formula & symmetry & case & theory & remark & result & experiment \\
\hline
CaF3Rb & P4/mbm, #127 & Sr_Rb, 1 in 6 & HLE16 & - & calculated widest gap near the Fermi level 8.902 eV; calculated gap between filled and empty levels 0.000 eV & undoped CaF3Rb (Pm-3m): band gap 10.9 eV \\
Sr2LaFe3O9 & P-3m1 & - & BEEF-vdW & - & magnetic moment 0.68 μB/atom & - \\
BeCdHg2Te4 & I-4, #82 & - & PBEsol & - & formation energy -0.24 eV/atom & - \\
InLaNi2 & P6_3/mmc, #194 & - & PET-OMat-S (machine-learned potential) & without LO-TO splitting & highest zone-center phonon 204 cm-1 & - \\
Mo3V4(0001) surface & R-3m, #166 & 18.6 Å film & r2SCAN+SOC & - & surface energy 3.15 J/m2 & - \\
AuBa4Sr(010) surface & P2_1/m, #11 & 12.5 Å film & r2SCAN+D4+SOC & doubtful: it includes the strain energy of another functional's geometry & surface energy 0.38 J/m2 & - \\
Cd3Gd(0001) surface & P6_3/mmc, #194 & 7.4 Å film & r²SCAN & - & work function 3.70 eV & - \\
Ti2W3(0001) surface & R-3m, #166 & 9.1 Å film & r²SCAN & - & mean distance to the nearest neighbour 2.620 Å; distance between the film's outermost nuclei 7.914 Å; shortest distance between two atoms 2.572 Å & - \\